First-principles data

IrCo2NiAl4 (Pmmm), -0.75% biaxial strain in the (001) plane | GGA-PBEsol | average volume per atom 12 Å^3/atom
Zn2MgO3 (C2/m), +1.5% biaxial strain in the (001) plane | GGA-PBEsol | average volume per atom 10 Å^3/atom
alpha-cristobalite SiO2 | GGA-PBE (remark: doubtful: it includes the strain energy of another functional's geometry) | ΔE_f -2.7 eV atom⁻¹; vs observed: formation enthalpy -908.35 kJ/mol (low cristobalite, 298.15 K)
MgGeN2 (R3m) | PBE+D3 | K_0 118 GPa
Cu2SiO4 (I41/amd) | GGA-PBE | magnetic moment 0.3 μB/atom
VCrP2 (P-3m1) | PET-OMat-S (machine-learned potential) | average volume per atom 13 Å^3/atom
Na2MgCd (P63/mmc) | vdW-DF-cx (remark: without LO-TO splitting) | highest optical phonon frequency at Γ 214 cm-1
MoW2Nb2 (I4/mmm), +3% biaxial strain in the (001) plane | DFT-LDA | perpendicular strain ε_⊥ along the (001) normal -2.099 %
Nb3TiN4 (P-6m2), -3% biaxial strain in the (0001) plane | GGA-PBE | perpendicular strain ε_⊥ along the (0001) normal 1.035 %
RuHfSrBaO6 (F-43m) | GGA-PBE | average volume per atom 14 Å^3/atom
Br2Cl3F3 (Cm), +2.25% biaxial strain in the (001) plane | PET-MAD-S 1.6+D3(BJ) (machine-learned potential) | average volume per atom 23 Å^3/atom
LuYOsMg (F-43m) | PET-MAD-S 1.6 (machine-learned potential) | polycrystalline longitudinal sound velocity 3.627 km s⁻¹ | v_t (polycrystal) 1.765 km s⁻¹ | Debye temperature (elastic) 212.9 K
ordered Hf0.5Zr0.5O2 (Pc), at 16 GPa | r2SCAN meta-GGA (remark: doubtful) | direction-averaged hole mass m_h (harmonic mean) 1.384 m0
LiAsO2 (P4mm) | SCAN | effective mass of electrons 0.40 m0
NiPdGe2 (P4mm) | r2SCAN meta-GGA | N(E_F) 0.275 states/eV per atom | Fermi-surface average of v_F 7.083 10⁵ m/s
TiPbO3 (R3m), on the lattice of BaTiO3 | GGA-PBEsol | mean NN distance 1.986 Å | ⟨d_NN⟩ (Pb site, 12-fold coordination) 2.850 Å
Sr2AlSbO6 (Fm-3m), +2.25% uniaxial strain along [110] | GGA-PBEsol | computed min. direct gap 1.629 eV
Ga5AlN6 (Cm) | MACE-MPA-0 (machine-learned potential) | average volume per atom 12 Å^3/atom
MgCdZn3S5 (R3m) | rSCAN (remark: doubtful: it includes the strain energy of another functional's geometry) | ΔE_f -1.0 eV atom⁻¹
HfZr2TiS8 (Pmm2) | GGA-PBEsol | average volume per atom 19 Å^3/atom
CrNbCN (R3m) | GGA-PBEsol (remark: doubtful) | max. atomic spin moment m_s 1.649 Bohr magnetons
GeBi2STe3, 2D form | HSE06 hybrid DFT | computed min. direct gap 0.764 eV
ε-InSe (P-6m2), -2.4% biaxial strain in the (0001) plane | DFT-LDA | strain energy per atom 9.114 meV/atom | average of the two in-plane principal stresses (tension taken as positive) -2.231 GPa
WN (P63/mmc), -4.5% biaxial strain in the (0001) plane | GGA-PBEsol | average volume per atom 9 Å^3/atom; vs observed: unstrained WN (P-6m2): volume 10.23 Å³/atom (diffraction)